## PdSn2 (Pnnm, No. 58)
HSE06 results
ΔHf: -0.42 eV atom⁻¹
observed: PdSn2 (I41/acd): formation enthalpy -150 kJ/mol (at 300 K, by direct drop calorimetry)

## PbB2ZrSO5 (P1, No. 1)
LDA results
ΔHf: -2.41 eV atom⁻¹

## Al5N3As2 (R3m, No. 160)
r2SCAN results
remark: doubtful: this method may have relaxed the cell to another structure than the given one
ΔHf: -0.81 eV atom⁻¹

## Rb2Ga2SiGe (P-6m2)
MACE-MPA-0 (machine-learned potential) results
ΔHf: -0.13 eV atom⁻¹

## CsAlSbH (R3m, No. 160)
PBEsol results
ΔHf: -0.35 eV atom⁻¹

## Pb2Sn2Se3Te (Pmmm, No. 47)
r2SCAN results
ΔHf: -0.49 eV atom⁻¹

## HfAu2Ga (P4/mmm, No. 123)
r2SCAN+SOC results
ΔHf: -0.34 eV atom⁻¹

## Eu2Ag6AlGa3 (P-6m2)
HSE06 results
ΔHf: -0.24 eV atom⁻¹